DFT results

Mg4NiO5 (R-3m), temperature: 300
functional: Boltzmann equation in r2SCAN+U
mean relative phonon linewidth at 300 K (BTE, r2SCAN+U): 0.86 %
off-diagonal share of the phonon thermal conductivity at 300 K in an r2SCAN+U BTE calculation: 2.54 %

SbBrCl₂ (Pnma)
functional: HSE06+D3
total magnetic moment per atom: 0.00 μ_B/atom

BeCo₂O₄ (Pnma)
functional: r2SCAN meta-GGA
mean atomic volume: 8.1 Å³ per atom

Rb₇NbBi₂Sb₂ (Imma)
functional: r2SCAN+rVV10
total magnetic moment per atom: 0.00 μ_B/atom

InAlP2 (Pmn21)
functional: r2SCAN meta-GGA
total magnetic moment per atom: 0.00 μ_B/atom

NaSbO₂ (C2/c)
functional: r2SCAN meta-GGA
G-modulus: 22 GPa
tensile modulus: 55 GPa

MgP₃Te (P2₁)
functional: r2SCAN+rVV10
total magnetic moment per atom: 0.00 μ_B/atom

SrLaAl₃O₇ (Cmm2)
functional: HSE06 hybrid DFT
computed energy gap: 6.10 eV

(001)-oriented TaWSi₄ surface (P4/mmm)
functional: r2SCAN+rVV10
specific surface energy: 2.73 J m-2

GeS2 (Pmc21)
functional: r2SCAN+rVV10
ρ: 3.29 g/cm^3
atomisation energy per atom: 3.77 eV per atom
experiment: GeS2 (orthorhombic, Fdd2): density = 2.94 g/cm³ (287 K); GeS2 (phase not stated): cohesive energy = 3.63 eV per atom (heats of formation)

MoRe₃O₈ (P2)
functional: DFT (PBEsol)
G-modulus: 160 GPa
tensile modulus: 406 GPa

(10-10)-oriented In₂S surface (P-3m1)
functional: r2SCAN meta-GGA
specific surface energy: 0.18 J m-2

ScInSe2 (R-3m)
functional: r2SCAN+rVV10
mean atomic volume: 25.1 Å³ per atom

tetragonal CaSi₂
functional: r2SCAN meta-GGA
mean atomic volume: 20.4 Å³ per atom
experiment: CaSi2 (P-3m1): volume = 22.25 Å³/atom (diffraction)

SnGeS2 (Pmc21)
functional: r2SCAN+rVV10
ρ: 4.68 g/cm^3
ΔE vs. competing phases: 20 meV per atom
atomisation energy per atom: 3.81 eV per atom

(0001)-oriented Li₂Sr₅Ca₁₀Si₄S₁₈ surface (R-3m)
functional: r2SCAN+rVV10
valence band maximum below the vacuum level: 3.91 eV